formula & symmetry & case & functional & result & measured \\
\hline
Ba$_{19}$In$_9$N$_9$ & C2/m & - & r2SCAN+rVV10 & incompressibility 29 GPa & - \\
Ag2InGaTe2Se2 & C2 & - & DFT-r2SCAN & density 5.76 g/cc; energy above the convex hull of competing phases 24 meV/atom; atomisation energy per atom 3.01 eV per atom & - \\
BiTeO$_4$ & Cc & - & DFT-r2SCAN & enthalpy of formation -1.25 eV per atom & - \\
La$_2$InN & Cmcm & - & DFT-r2SCAN & density 6.91 g/cc; energy above the convex hull of competing phases 45 meV/atom; atomisation energy per atom 4.83 eV per atom; Fermi-level density of states 0.56 per eV per atom & - \\
BaAg(102) surface & Pnma & - & DFT-r2SCAN & E$_{vac}$ − E$_F$ 2.45 eV & - \\
Gd$_2$Hg & I4/mmm & - & DFT-r2SCAN & shear modulus μ 30 GPa; Young modulus 77 GPa & - \\
Ta$_5$NbC$_4$ & C2/m & single nickel impurity atom & DFT-r2SCAN & Ni solution energy E$_{sol}$ 1.83 eV; nickel solution energy E$_{sol}$ at saturation 2.08 eV; Ni solute misfit volume ΔV -3.7 Å3 & - \\
SrSeO3 & P21/m & - & DFT-HSE06 & atomic volume 15.5 A^3/atom & volume = 15.29 Å³/atom (295 K, diffraction) \\
MgSn$_2$O$_5$ & Cmcm & - & DFT-HSE06 & atomic volume 12.9 A^3/atom & - \\
Na$_6$Hf$_2$O$_7$ & P$\bar{1}$ & - & r2SCAN+rVV10 & magnetic moment per atom 0.00 μ_B/atom & - \\
Mn$_{16}$Rh$_{15}$HgSi$_{16}$ & Cm & - & DFT-r2SCAN & density 7.54 g/cc; energy above the convex hull of competing phases 39 meV/atom; atomisation energy per atom 5.00 eV per atom; Fermi-level density of states 0.31 per eV per atom & - \\
Th3P4-type La$_3$Te$_4$(100) surface & - & - & r2SCAN+rVV10 & surface energy σ 0.68 J m⁻² & - \\